Crystal	Space group	Case	Theory	Remark	Result	measured
copper vanadium selenide (Cu$_{3}$VSe$_{4}$)	P$\bar{4}$3m	-	Boltzmann equation in r²SCAN+rVV10	-	share of the lattice thermal conductivity that is tunnelling between modes at 300 K by the Boltzmann equation in r2SCAN 0.89 %; ratio of the best direction's lattice thermal conductivity to the worst's at 300 K by the Boltzmann equation in r2SCAN 1.00; lattice thermal conductivity in r2SCAN with dispersion forces at 300 K in the worst direction 7.80 W/(m K); mean width of the phonons, as a share of their frequency, at 300 K by the Boltzmann equation in r2SCAN 1.25 %; mean lattice thermal conductivity at 300 K by the Boltzmann equation in r2SCAN 7.80 W/(m K)	thermal conductivity = 7.07 W/(m K) (polycrystal, 99% dense, 323 K, less the electrons' part, laser flash with Dulong-Petit heat capacity)
Cu3SbSe4	I-42m	-	anisotropic Eliashberg theory in r²SCAN	-	superconducting temperature by anisotropic Eliashberg theory in r2SCAN 0.0 K	-
(10$\bar{1}$)-oriented Ho$_{3}$Sr$_{2}$Se$_{6}$ surface	C2/m	-	r²SCAN+rVV10	-	surface energy 0.61 J/m2	-
AlCuSeS	Cc	-	r²SCAN+rVV10	-	density 4.25 g/cm³; energy above competing phases 5 meV/atom; cohesive energy 4.26 eV/atom	-
Co$_{6}$Fe$_{5}$Si	Immm	-	phonons alone in PBEsol, with the spins held in order, at 300 K	-	phonon-limited mean free path of electrons at 300 K 28.2 nm; phonon-limited resistivity at 300 K 5.56 μΩ cm	-
(10$\bar{1}$2)-oriented Al$_{2}$Ir$_{3}$Ti surface	P$\bar{3}$m1	-	DFT-r2SCAN	-	surface energy 1.83 J/m2	-
antimony sulfide (Sb$_{2}$S$_{3}$)	P2$_{1}$/c	-	HSE06, with r²SCAN's spin-orbit correction	-	calculated band gap in the photodiode 2.19 eV	-
Ge7Si25	P1	(001) surface	DFT-r2SCAN	may be polar	surface energy 1.35 J/m2	-
(10$\bar{1}$)-oriented ZnSr$_{2}$O$_{3}$ surface	C2/c	-	DFT-r2SCAN	-	ionization energy 3.90 eV	-
MgHgZn2Se4	I-42m	-	DFT-r2SCAN	-	shear modulus 21 GPa; Young's modulus 57 GPa	-
hexagonal yttrium oxysulphide	P$\bar{3}$m1	-	DFT-r2SCAN	-	volume 16.4 Å³/atom	-
GaIn$_{3}$O$_{6}$	R$\bar{3}$	-	r²SCAN+rVV10	-	bulk modulus 182 GPa	-
Ti8C2N3	C2/m	species: O2	DFT-r2SCAN	-	energy given off on taking up O2 10.70 eV per molecule; mass that the first step takes up as O2 2.3 %	-
cubic yttria	-	-	DFT-r2SCAN	-	formation energy -3.87 eV/atom	formation enthalpy = -455.4 kcal/mol (cubic, 298 K)
platinum digermanide (PtGe$_{2}$)	Pnnm	-	DFT-r2SCAN	-	bulk modulus 127 GPa	-
IrPrSb	Pnma	-	DFT-r2SCAN	-	formation energy -0.96 eV/atom	-
MoSi2-type PdTi$_{2}$	I4/mmm	-	r²SCAN+rVV10	-	net magnetic moment 0.00 μB/atom	-
Ta$_{3}$NdO$_{9}$	P2$_{1}$/m	gap: G0W0	the Bethe-Salpeter equation (on r²SCAN's bands)	-	binding energy of the lowest singlet exciton by the Bethe-Salpeter equation 0.399 eV; separation of the lowest singlet from the first that isn't dark 0.000 meV; height of the lowest singlet exciton above the lowest triplet 25.9 meV	-
europium dibromide (EuBr$_{2}$)	Fm$\bar{3}$m	-	DFT-r2SCAN	-	shear modulus 12 GPa; Young's modulus 31 GPa	-
GaNb$_{5}$	Cmmm	-	DFT-r2SCAN	-	shear modulus 54 GPa; Young's modulus 147 GPa	-
TlNbSe2	P-6m2	-	DFT-r2SCAN	-	formation energy -0.86 eV/atom	-
(11$\bar{2}$3)-oriented CrSc$_{3}$O$_{6}$ surface	R$\bar{3}$	-	DFT-r2SCAN	may be polar	surface energy 1.60 J/m2	-
LaPdBi	F-43m	-	DFT-r2SCAN	-	lattice thermal conductivity in its best direction at 300 K by the Boltzmann equation in r2SCAN 2.67 W/(m K)	-
IrZnSr$_{2}$O$_{6}$	I4/m	-	DFT-r2SCAN	-	density 7.10 g/cm³; energy above competing phases -28 meV/atom; cohesive energy 4.91 eV/atom	-